Computed values

At the HSE06 level, cubic HfIrBi (F-43m, No. 216) (on the lattice of HfCoBi) shows a calculated energy band gap of 1.31 eV.

At the PET-OMAD-S (machine-learned potential) level, trigonal InBNP (P3m1, No. 156) (remark: without LO-TO splitting) shows a highest-frequency Γ mode without LO–TO splitting of 898 cm^-1.

At the PET-OMat-S (machine-learned potential) level, TiIrNiGe (I-4m2) (remark: without LO-TO splitting) shows a highest-frequency Γ mode without LO–TO splitting of 276 cm^-1.

According to r2SCAN, WReTe4 (R3m) (remark: doubtful: it includes the strain energy of another functional's geometry) has an E_form of 0.05 eV per atom.

At the rVV10 level, TiAs2O6F2 (P-3) (on the lattice of TiP2O6F2) (remark: without LO-TO splitting) shows a highest-frequency Γ mode without LO–TO splitting of 896 cm^-1.

According to DD-RSH-CAM, BaPbWO6 (P312) has a calculated energy band gap of 3.68 eV.

At the r2SCAN+D3(BJ) level, rhombohedral ZnSeSC₂O₆F₆ (R3, No. 146) shows a CBM effective mass of 1.16 m₀.

According to HSE06, monoclinic InGaS₂ (P2₁/m, No. 11) (+2.4% biaxial strain in the (010) plane, other dimensions held) has a wavenumber of the lowest-lying optical phonon at the Brillouin zone centre (negative if imaginary) of 36.59 cm^-1.

According to LAK, thortveitite-type Sc₂Ge₂O₇ (remark: doubtful: it includes the strain energy of another functional's geometry) has an E_form of -2.81 eV per atom.

At the PBEsol+D3(BJ) level, monoclinic AgHgPSe₄ (Pc, No. 7) shows a calculated energy band gap of 0.80 eV.

At the rVV10 level, Sn3O4 (P21/c) (+1% uniaxial strain along [001]) shows an E(ε) − E(0) of 0.357 meV atom⁻¹ and a σ_uniaxial (tensile > 0) of 0.701 GPa.

According to HSE06, tetragonal YBiO₄ (I4₁/amd, No. 141) has a calculated energy band gap of 2.55 eV.

At the HSE06 level, LaSeF (P63/mmc) shows a calculated minimum vertical band gap of 2.629 eV. Measurements on it find a band gap of 2.81 eV (powder, diffuse reflectance).

According to r2SCAN, monoclinic AcCuF₆ (C2/m, No. 12) (at 2.5 GPa) has a volume of 12.4 Å3/atom.

At the PET-MAD-S 1.6 (machine-learned potential) level, PtSi (Cmcm) shows an E_form of -0.60 eV per atom. As measured, PtSi (Pnma) has a formation enthalpy of -0.62 eV/atom (298.15 K).

At the r2SCAN level, tetragonal Cd₂SSe (I4₁/amd, No. 141) (+1.5% biaxial strain in the (001) plane) shows an E(ε) − E(0) of 3.865 meV atom⁻¹ and a half-trace of the in-plane stress tensor (compression negative) of 1.833 GPa.